Simulation summary

Hf4 O16 Si2 Ti1 Zr1 (P4̄m2, No. 115) was studied in PET-OMat-S (machine-learned potential), where its bulk elastic modulus equals 196 GPa. Within PBEsol, WP (I41md) is found to have a bulk elastic modulus of 261 GPa. Within revPBE, Al3NP2 (P3m1) is found to have a bulk elastic modulus of 92 GPa. Within CHGNet 0.3.0 (machine-learned potential), F6 Fe1 Mn1 Na2 (C2/m, No. 12) (remark: not the ground state) is found to have a bulk elastic modulus of 44 GPa. pyrite-type platinum diantimonide (Pa3̄, No. 205) was studied in PBE, where its bulk elastic modulus equals 105 GPa. Within PBE, CaGa2P2 (P63/mmc) is found to have a bulk elastic modulus of 63 GPa. Within PET-MAD-S 1.6 (machine-learned potential), Nb1 Ru4 Ti2 W1 (Pmmm, No. 47) is found to have a bulk elastic modulus of 194 GPa. β-silicon nitride (P6₃/m, No. 176) (initial space group P63/m) was studied in PBE, where its bulk elastic modulus equals 233 GPa. As measured, Si3N4 (P63/m) has a bulk modulus of 270 GPa (equation of state). In1 Ir3 (Pm3̄m, No. 221) was studied in AM05, where its bulk elastic modulus equals 283 GPa. Within EAM (force field), Ni1 Pd1 (P3̄m1, No. 164) is found to have a bulk elastic modulus of 149 GPa. Within LDA, fcc vanadium dihydride is found to have a bulk elastic modulus of 201 GPa. Within PW91, Al1 Ga1 Sb2 (P3m1, No. 156) is found to have a bulk elastic modulus of 47 GPa.